crystal	space group	case	theory	volume [Å³ per atom]	observed
TiO	P-6m2	-	r2SCAN meta-GGA	9.6	TiO (Fm-3m): volume 9.89 Å³/atom (diffraction)
delafossite PtCoO2	-	+1.2% biaxial strain in the (0001) plane	r2SCAN meta-GGA	10.4	-
AlBAs2	P-4m2	+0.75% biaxial strain in the (001) plane	r2SCAN+D3(BJ)	18.0	-
tetragonal zinc silicate	I-42m	+0.5% uniaxial strain along [001]	LDA+U	11.1	unstrained Zn2SiO4 (R-3): volume 12.42 Å³/atom (diffraction)
cubic Ir3PtSn8	Pm-3m	-	r2SCAN meta-GGA	21.7	-
trigonal In2GaN2As	P3m1	-	DFT (PBEsol)	17.6	-
tetragonal CaCuTeF	P4/nmm	-0.75% biaxial strain in the (001) plane	r2SCAN meta-GGA	18.7	-
WMoSe4	Cm	at 6 GPa	PET-OMAD-S+D3(BJ) (machine-learned potential)	17.5	-
WAu5	Cmmm	-	DFT-LDA	16.4	-
tetragonal HfCdZn	P4/nmm	-	vdW-DF-cx	18.4	-
hexagonal IrPtGe	P-62m	-	DFT (PBEsol)	14.9	-
Lu4CS3	I4/mmm	-	r2SCAN+SOC	18.4	-
monoclinic In3GaAs3Sb	Pm	+0.75% uniaxial strain along [001]	SOGGA11	29.0	-
α-bismuth	-	-	vdW-DF3-opt1	35.1	volume 35.07 Å³/atom (78 K, diffraction)
Ga2AsSb	Pmm2	-	DFT-LDA	24.9	-
trigonal magnesium metaphosphate	P-31m	-	r2SCAN+D3(BJ)-ATM	8.6	-
tetragonal MnCo2Sn	P4/mmm	-	r2SCAN meta-GGA	13.3	MnCo2Sn (Fm-3m): volume 13.57 Å³/atom (diffraction)
CdI2-type vanadium diiodide	P-3m1	+1.5% uniaxial strain along [1-100]	r2SCAN+D3(BJ)	32.5	-
tetragonal Sr4SSe3	P4/mmm	-	DFT (PBEsol)	29.0	-
rhombohedral rubidium hexafluorobromate	R-3m	-1.5% biaxial strain in the (10-10) plane	DFT (PBEsol)	16.7	-
Cd2Hg3S3Se2	Imm2	+1.2% biaxial strain in the (001) plane	Stillinger-Weber (force field)	26.4	-
monoclinic ZnC4H4S4	C2	-	DFT (PBEsol)	16.3	-
orthorhombic MgZr3N	Pmmm	-3.6% uniaxial strain along [100]	r2SCAN meta-GGA	18.7	-
monoclinic indium niobate	C2/m	-	r2SCAN meta-GGA	14.3	InNbO4 (P2/c): volume 11.96 Å³/atom (diffraction)